DFT results

Within r2SCAN+rVV10, the (100) surface of CuPdSbS3 (P2_12_12_1) is found to have a surface energy of 0.62 J/m2.
Within HSE06, Ba3V4O13 (C2/c) is found to have a computed band gap of 4.57 eV.
LaGa2 (P6/mmm) (wavelength: 555, thickness: 200) was studied in PBEsol, from the optical spectrum, where its plasma energy of the free electrons equals 3.88 eV.
Within HSE06, NaPbF3 (R3c) is found to have a computed least direct gap of 5.78 eV.
K3Ca2Cl7 (Cmc21) was studied in r²SCAN, where its bulk modulus equals 23 GPa.
Within r²SCAN, MgCdZn2Te4 (I-42m) is found to have a density of 5.13 g/cm³, an energy above competing phases of 16 meV/atom and a cohesive energy of 2.53 eV/atom.
Hf3NbC4 (Pm-3m) was studied in r²SCAN, where its density equals 11.56 g/cm³, its energy above competing phases equals 9 meV/atom, its cohesive energy equals 7.98 eV/atom and its states at Fermi level equals 0.19 per eV per atom.
Within r²SCAN, Ho3N2Se (P-3m1) (remark: 4f moments left out) is found to have a net magnetic moment of 0.00 μB/atom.
The (010) surface of AgCu2PS4 (Pmn2_1) was studied in r²SCAN, where its ionization energy equals 5.34 eV.
Within HSE06, Pb4SnS5 (I4/mmm) is found to have a volume of 26.1 Å³/atom.
Within derived from AMSET without the carriers' screening of phonons (r2SCAN's bands fitted to HSE06's, with spin-orbit coupling), and from the phonons' Boltzmann equation (r2SCAN), Al2S3 (R-3c) is found to have a peak figure of merit with holes at 600 K for the lattice scaled from 300 K of 0.122.
Bi2GeTe4 (R-3m) was studied in optB86b-vdW, where its computed least direct gap equals 0.52 eV. Experiment gives Bi2GeTe4 (R-3m) a band gap of 0.18 eV.
CsTlO2 (P6_3/mmc) was studied in r2SCANh (remark: with spin-orbit coupling), where its energy above competing phases equals 41 meV/atom.
CaPtSn (Pnma) was studied in r2SCAN, with independent particles, where its film's extinction coefficient k at 193 nm equals 1.78, its film's refractive index n at 193 nm equals 1.48 and its thickness for an optical density of 3 at 193 nm equals 61 nm.
Zn4CoO5 (P3m1) was studied in r2SCAN+U, where its formation energy equals -1.61 eV/atom.
PaVO5 (Pbcm) was studied in r2SCAN+U, where its computed band gap equals 2.05 eV.
Within G₀W₀@r2SCAN, Te2O5 (P21) is found to have a computed least direct gap by G0W0, before the exciton of 4.17 eV.
Hf2Mn3Ir (R-3m) was studied in Meep, on r2SCAN, where its wire-grid extinction ratio at 365 nm equals 32.9 dB and its wire-grid transmittance at 365 nm equals 66 %.
Within r²SCAN, LaPd3Se4 (Pm-3n) is found to have a volume of 22.2 Å³/atom.
Within r²SCAN, LiCu (Fd-3m) is found to have a phonon-limited resistivity at 300 K along the best direction in r2SCAN, with any correction for spin-orbit coupling of 11.20 μΩ cm.
clinoenstatite (MgSiO3) (P2_1/c) was studied in r²SCAN, where its electronic permittivity equals 2.74, its lowest optical vibration equals 123 cm⁻¹, its highest vibration at Γ, with the longitudinal shift equals 1156 cm⁻¹ and its polar coupling factor 1/ε∞ − 1/ε0 equals 0.220. Measurements on MgSiO3 (Pbca) find an electronic permittivity of 2.66 (along c, 60 K, polarised infrared reflectance).
ZnScGaO4 (P4_122) was studied in r²SCAN, where its shear modulus equals 78 GPa and its Young's modulus equals 205 GPa.
Within Boltzmann equation in r2SCAN, Sc4Al4O11 (P1) is found to have a share of the lattice thermal conductivity that is tunnelling between modes at 300 K by the Boltzmann equation in r2SCAN of 7.23 %, a ratio of the best direction's lattice thermal conductivity to the worst's at 300 K by the Boltzmann equation in r2SCAN of 1.15, a lattice thermal conductivity in its worst direction at 300 K by the Boltzmann equation in r2SCAN of 8.75 W/(m K), a mean width of the phonons, as a share of their frequency, at 300 K by the Boltzmann equation in r2SCAN of 1.27 %, a mean lattice thermal conductivity at 300 K by the Boltzmann equation in r2SCAN of 9.25 W/(m K) and a mean lattice thermal conductivity in r2SCAN at 300 K in grains of 20 nm of 3.74 W/(m K).
The (11-20) surface of hexagonal YGaO3 (P6_3cm) was studied in r²SCAN, where its surface energy equals 0.89 J/m2.